First-principles data

Compound & Space group & System & Theory & Remark & Result & experiment \\
\hline
stannite-type CuZn$_{2}$GaSe$_{4}$ & - & $\mathrm{Hg_{Cu}}$ defect, 1 out of 4 & PBEsol & - & calculated maximum bandgap in the neighbourhood of the Fermi energy 0.333 eV; calculated energy separation between the highest filled and lowest empty states 0.000 eV & - \\
Y$_{2}$Sc$_{3}$N$_{5}$ & No. 12 & neutral $\mathrm{V_{Sc}}$ defect (site 1 of 2), periodic cell with 30 atoms & PBEsol & doubtful: the moment doesn't fit the electron count, so bands are partly filled on this k-mesh & calculated maximum bandgap in the neighbourhood of the Fermi energy 0.422 eV; calculated energy separation between the highest filled and lowest empty states 0.000 eV & - \\
α-quartz SiO$_{2}$ & No. 154 & $\mathrm{N_{O}}$ defect, 1 out of 18 & PBE+D3 & - & calculated maximum bandgap in the neighbourhood of the Fermi energy 4.277 eV; calculated energy separation between the highest filled and lowest empty states 1.065 eV & undoped SiO2 (α-quartz, P3121): band gap 8.9 eV \\
CdHgZnS$_{3}$ & No. 156 & neutral $\mathrm{V_{Hg}}$ defect (site 2 of 2), periodic cell with 36 atoms & r2SCAN & doubtful: the moment doesn't fit the electron count, so bands are partly filled on this k-mesh & calculated maximum bandgap in the neighbourhood of the Fermi energy 0.692 eV; calculated energy separation between the highest filled and lowest empty states 0.000 eV & - \\
WSSe & P-6m2 & neutral S interstitial, 36-atom cell & HSE06@PBE & - & calculated maximum bandgap in the neighbourhood of the Fermi energy 0.869 eV; calculated energy separation between the highest filled and lowest empty states 0.869 eV & WSSe (P3m1): optical gap 1.84 eV (film, 1 layer, photoluminescence band centre) \\
KCuTiN2 & No. 115 & Sr_K, Sr doping level: 25% & PBEsol & - & calculated maximum bandgap in the neighbourhood of the Fermi energy 0.872 eV; calculated energy separation between the highest filled and lowest empty states 0.000 eV & - \\
wurtzite AlN & No. 186 & - & PW91 & - & calculated maximum bandgap in the neighbourhood of the Fermi energy 4.149 eV; calculated energy separation between the highest filled and lowest empty states 4.149 eV & band gap 6.28 eV (hexagonal, 0 K) \\
Ga$_{5}$AlN$_{6}$ & No. 156 & - & HSE06@PBE & - & calculated maximum bandgap in the neighbourhood of the Fermi energy 3.492 eV; calculated energy separation between the highest filled and lowest empty states 3.492 eV & - \\
Zn$_{2}$GaAl$_{3}$O$_{8}$ & No. 166 & neutral $\mathrm{V_{Zn}}$ defect, periodic cell with 28 atoms & PBE & - & calculated maximum bandgap in the neighbourhood of the Fermi energy 3.199 eV; calculated energy separation between the highest filled and lowest empty states 0.000 eV & - \\
YAlO$_{3}$ & No. 155 & $\mathrm{Hf_{Y}}$ defect, 1 out of 8 & PBE0@PBE & - & calculated maximum bandgap in the neighbourhood of the Fermi energy 4.804 eV; calculated energy separation between the highest filled and lowest empty states 1.937 eV; net spin magnetisation per cell 1 μ_B; largest local magnetic moment (spin contribution) 0.366 μ_B & - \\
InGaSe$_{2}$ & No. 156 & - & r2SCAN+D3(BJ) & - & calculated maximum bandgap in the neighbourhood of the Fermi energy 0.879 eV; calculated energy separation between the highest filled and lowest empty states 0.879 eV & - \\
MgLu$_{2}$S$_{4}$ & No. 141 & $\mathrm{Cd_{Mg}}$ defect, 1 out of 4 & PBE0 & - & calculated maximum bandgap in the neighbourhood of the Fermi energy 3.431 eV; calculated energy separation between the highest filled and lowest empty states 3.431 eV & - \\
Lu$_{4}$AlNbO$_{10}$ & No. 9 & neutral $\mathrm{V_{O}}$ defect (site 4 of 10), periodic cell with 32 atoms & PBEsol & - & calculated maximum bandgap in the neighbourhood of the Fermi energy 2.166 eV; calculated energy separation between the highest filled and lowest empty states 0.872 eV & - \\
RbNaH$_{2}$O$_{2}$ & No. 6 & at a (001) biaxial strain of +1%, indices referred to the ordered structure's axes & PBEsol & - & calculated maximum bandgap in the neighbourhood of the Fermi energy 2.474 eV; calculated energy separation between the highest filled and lowest empty states 2.474 eV & - \\
diamond (C) & - & - & r2SCAN+D4 & - & calculated maximum bandgap in the neighbourhood of the Fermi energy 4.341 eV; calculated energy separation between the highest filled and lowest empty states 4.341 eV & band gap 5.47 eV (diamond, undoped) \\
Mg$_{2}$GeSiO$_{6}$ & No. 146 & neutral $\mathrm{V_{Ge}}$ defect, periodic cell with 40 atoms & PBE+D3(BJ) & - & calculated maximum bandgap in the neighbourhood of the Fermi energy 3.799 eV; calculated energy separation between the highest filled and lowest empty states 0.000 eV & - \\